DFT results

r2SCAN run on ordered Rb1.5K0.5CaPb (space group Pm), +1.5% equibiaxial strain in (100) finished: lattice parameter a = 7.409 Å, cell length b = 7.616 Å, lattice parameter c = 7.703 Å, volumetric mass density = 3.092 g cm⁻³, nearest-neighbor distance averaged over all atoms = 3.540 Å, minimum first-shell distance around Rb = 3.926 Å
r2SCAN run on Nb2V3Mo (space group R-3m), -2% biaxial strain in the (0001) plane finished: lattice parameter a = 5.021 Å, lattice parameter c = 12.61 Å, volumetric mass density = 7.862 g cm⁻³, nearest-neighbor distance averaged over all atoms = 2.663 Å, minimum first-shell distance around Nb = 2.947 Å, largest Nb–ligand distance in the first coordination shell = 3.144 Å
HSE06 run on KTlO (space group C2/m), +0.8% uniaxial strain along [100] finished: lattice parameter a = 13.16 Å, cell length b = 3.637 Å, lattice parameter c = 6.321 Å, volumetric mass density = 5.965 g cm⁻³, nearest-neighbor distance averaged over all atoms = 2.451 Å, minimum first-shell distance around O = 2.330 Å; vs observed: KTlO (C2/m): a = 12.91, b = 3.625, c = 6.283 Å (on the paper's own axes)
HSE06 run on SnHgZn2S4 (space group I-42m), -1% equibiaxial strain in (001) finished: lattice parameter a = 5.647 Å, lattice parameter c = 12.17 Å, volumetric mass density = 4.951 g cm⁻³, nearest-neighbor distance averaged over all atoms = 2.447 Å, minimum first-shell distance around Zn = 2.374 Å, largest Zn–ligand distance in the first coordination shell = 2.374 Å
r2SCAN run on ordered LiGa1.5Al0.5In (space group Immm) (remark: doubtful: the k-mesh, or the interpolation on it, may be too coarse) finished: lattice parameter a = 4.061 Å, cell length b = 4.301 Å, lattice parameter c = 17.11 Å
r2SCAN run on La2BiTe (space group Cmme) finished: lattice parameter a = 9.309 Å, cell length b = 13.16 Å, lattice parameter c = 9.299 Å, volumetric mass density = 7.162 g cm⁻³, nearest-neighbor distance averaged over all atoms = 3.283 Å
r2SCAN run on V4GaS8 (space group F-43m) finished: lattice parameter a = 9.635 Å, volumetric mass density = 3.935 g cm⁻³, nearest-neighbor distance averaged over all atoms = 2.269 Å, minimum first-shell distance around Ga = 2.274 Å, largest Ga–ligand distance in the first coordination shell = 2.274 Å; vs observed: a = 9.661 Å (300 K, X-ray powder diffraction)
PBEsol run on Sr2TiNbO6 (space group C2/m) finished: lattice parameter a = 9.670 Å, cell length b = 5.583 Å, lattice parameter c = 5.603 Å, volumetric mass density = 5.548 g cm⁻³, nearest-neighbor distance averaged over all atoms = 2.097 Å, conventional-cell β = 125.4 degrees
r2SCAN+rVV10 run on Pb2CdBr6 (space group P-31m) finished: lattice parameter a = 7.403 Å, lattice parameter c = 6.346 Å, volumetric mass density = 5.548 g cm⁻³, nearest-neighbor distance averaged over all atoms = 2.859 Å
HSE06+D3 run on BrI (space group Cmcm), -1% equibiaxial strain in (001) finished: lattice parameter a = 7.394 Å, cell length b = 5.245 Å, lattice parameter c = 8.557 Å, volumetric mass density = 4.140 g cm⁻³, nearest-neighbor distance averaged over all atoms = 2.713 Å, minimum first-shell distance around Br = 2.713 Å; vs observed: unstrained BrI (orthorhombic, Cmc21): density = 4.416 g/cm³ (279 K)
HSE06 run on ordered BaCaZnAs0.5P0.5Bi (space group Cm), at 4.5 GPa finished: lattice parameter a = 17.79 Å, cell length b = 4.382 Å, lattice parameter c = 6.941 Å, volumetric mass density = 6.197 g cm⁻³, nearest-neighbor distance averaged over all atoms = 2.813 Å, minimum first-shell distance around Bi = 2.719 Å
r2SCAN run on CaLaCo4As4 (space group P4/mmm) finished: lattice parameter a = 4.031 Å, lattice parameter c = 10.32 Å, volumetric mass density = 7.075 g cm⁻³, nearest-neighbor distance averaged over all atoms = 2.491 Å
r2SCAN run on ordered ZnS0.25Se0.5Te0.25 (space group Pmm2), at 2 GPa finished: lattice parameter a = 4.006 Å, cell length b = 8.022 Å, lattice parameter c = 5.613 Å, volumetric mass density = 5.332 g cm⁻³, nearest-neighbor distance averaged over all atoms = 2.398 Å
r2SCAN+D3(BJ) run on C12H4N4S3 (space group Pna21), at 1.5 GPa finished: lattice parameter a = 6.823 Å, cell length b = 18.43 Å, volumetric mass density = 1.936 g cm⁻³, nearest-neighbor distance averaged over all atoms = 1.301 Å, minimum first-shell distance around S = 1.607 Å, largest S–ligand distance in the first coordination shell = 1.723 Å; vs observed: C12H4N4S3 (Pna21): a = 7.227, b = 18.902, c = 8.36 Å (173 K, diffraction, on the paper's own axes)
r2SCAN+D3(BJ) run on C6H3I2NSe3 (space group P-1), +3% strain applied along the [010] axis finished: lattice parameter a = 7.199 Å, cell length b = 8.354 Å, lattice parameter c = 9.995 Å, volumetric mass density = 3.480 g cm⁻³, nearest-neighbor distance averaged over all atoms = 1.484 Å, minimum first-shell distance around I = 2.106 Å
HSE06 run on ordered K2LiAl0.5Ga0.5P2 (space group I222), +0.75% equibiaxial strain in (001) finished: lattice parameter a = 6.173 Å, cell length b = 6.175 Å, lattice parameter c = 14.69 Å, volumetric mass density = 2.319 g cm⁻³, nearest-neighbor distance averaged over all atoms = 2.748 Å, minimum first-shell distance around Ga = 2.442 Å